Calculated properties

Q: What does HSE06 give for Al5Ru6Si (Cmmm)?
A: The calculated band gap E_g is 0.0 eV.

Q: What does HSE06 give for ordered Ba0.5Sr0.5Al2S4 (C222) (-1% (100) biaxial strain)?
A: The distance from Sr to its farthest first-shell neighbor is 3.185 Å and the (100) out-of-plane strain is 0.333 %.

Task: estimate the r2SCAN result for MnGe3S2Te2 (R-3m).
Answer: maximum site-projected spin moment 4.443 Bohr magnetons

Task: estimate the MS0 result for CuAgBaSb2 (P4/nmm).
Answer: formation energy from the elements -0.6 eV per atom

Task: estimate the HSE06 result for CoCrCaC2 (I-4m2) (magnetic ordering: UUD) (remark: doubtful).
Answer: net spin moment 0.1 μB/atom

Task: estimate the MACE-MPA-0 (machine-learned potential) result for Ni5Co7 (Pmm2).
Answer: incompressibility 212 GPa

Q: What does HSE06 give for ordered Mg0.2Cd0.8S0.2Te0.8 (I-4m2) (fixed MgHg4STe4 cell)?
A: The calculated band gap E_g is 1.8 eV.

Q: What does HSE06 give for ordered Ta0.4Nb0.6 (I4/mmm)?
A: The incompressibility is 190 GPa.

Q: What does PBEsol give for CdPb4SeTe4 (Imm2) (remark: doubtful)?
A: The hole effective mass (harmonic mean over directions) is 0.157 m0.

Q: What does OFR2 give for Al4Pd5Mg (P4/mmm)?
A: The volume is 14 Å³ per atom.

Q: What does LDA give for PtMn2Ti (P4/mmm) (spin-parallel state)?
A: The maximum site-projected spin moment is 1.821 Bohr magnetons.

Task: estimate the rev-vdW-DF2 result for CdBa2Br6 (P-31m).
Answer: volume 38 Å³ per atom

Task: estimate the HSE06 result for ordered Li2Si0.5Ge0.5S3 (Cm) (-1.5% (001) biaxial strain).
Answer: distance from S to its farthest first-shell neighbor 2.501 Å and (001) out-of-plane strain 0.976 %

Q: What does HSE06 give for Ca8Co (Fm-3m) (+1.5% uniaxial strain along [110], other dimensions held)?
A: The calculated band gap E_g is 0.0 eV.

Q: What does HSE06@PBE give for a nanosheet of Sb2SeS2 (+3% in-plane biaxial strain)?
A: The EA is 4.3 eV.

Task: estimate the PBEsol result for Sr2BiI (P4/mmm).
Answer: lowest optical-branch frequency at the BZ center (negative for an imaginary mode) 35.22 cm^-1

Q: What does PET-OMat-S (machine-learned potential) give for ordered CdCu2S2.5Se0.5 (P3m1)?
A: The volume is 21 Å³ per atom.

Task: estimate the HSE06 result for NiVLu2O6 (R-3) (fixed La2VNiO6 cell).
Answer: maximum site-projected spin moment 1.724 Bohr magnetons

Task: estimate the HSE06+D3 result for γ-glycine (C2H5NO2) (at 1 GPa).
Answer: volume change -3.158 %

Q: What does HSE06 give for Ti2Ru2CoCuAl2 (P-4m2) (P-4m2 order with 33% unlike pairs)?
A: The calculated band gap E_g is 0.0 eV.

Task: estimate the HSE12s result for InGa3Al4N2Sb6 (Cm).
Answer: calculated band gap E_g 0.2 eV

Q: What does PBEsol give for Zn4HgCdSe6 (P3m1)?
A: The calculated band gap E_g is 0.2 eV.

Q: What does r2SCAN give for PbMgCs2 (Cmcm)?
A: The unit-cell edge length a is 12.27 Å, the cell length b is 9.153 Å, the c-axis length is 6.982 Å, the D_calc is 4.214 g/cm^3 and the mean distance to the closest neighbouring atom is 3.476 Å.

Task: estimate the LDA result for CoNi3Se4 (P-43m) (-1.5% biaxial strain in the (110) plane, other dimensions held).
Answer: electronic density of states near the Fermi level (within about 0.2 eV) 0.859 states/eV per atom, spin polarisation of the electronic states near the Fermi level 16.32 %, maximum site-projected spin moment 0.661 Bohr magnetons, magneto-crystalline anisotropy energy per atom (positive values indicate an easy axis) 0.001 meV per atom, MAE per unit volume (positive for easy-axis anisotropy) 0.007 MJ/m³ and atomic orbital magnetic moment (most magnetic element) 0.025 Bohr magnetons

Task: estimate the r2SCAN result for Bi2SnBa (Cmcm).
Answer: volume 35 Å³ per atom

Task: estimate the PBEsol result for Cu4Zn3 (Immm).
Answer: volume 12 Å³ per atom

Task: estimate the TM result for NbRh7 (Fm-3m).
Answer: volume 14 Å³ per atom

Q: What does HSEsol+SOC give for Zn2Rh4HfSi (P4/mmm)?
A: The electronic density of states near the Fermi level (within about 0.2 eV) is 0.155 states/eV per atom.

Q: What does rev-vdW-DF2 give for TaS2 (R-3m) (under uniaxial strain of +3.6% in the [11-20] direction)?
A: The volume is 20 Å³ per atom.
Experiment gives unstrained TaS2 (Fmm2) a volume of 35.06 Å³/atom (diffraction).

Q: What does PBEsol give for NiPtMoMn (Pmmm) (remark: doubtful)?
A: The net spin moment is 0.3 μB/atom.

Q: What does PET-OMat-S (machine-learned potential) give for ordered Mg0.2Zn0.8S0.6Se0.4 (Imm2)?
A: The lowest optical-branch frequency at the BZ center (negative for an imaginary mode) is 49.85 cm^-1.

Task: estimate the Stillinger-Weber (force field) result for Hg2CdS2Se (R3m).
Answer: Hill shear modulus 26.63 GPa, isotropic Young's modulus in the Voigt–Reuss–Hill (VRH) scheme 69.90 GPa, elastic constant C11 101.0 GPa, elastic constant C12 45.86 GPa, elastic constant C13 40.76 GPa and elastic constant C33 102.7 GPa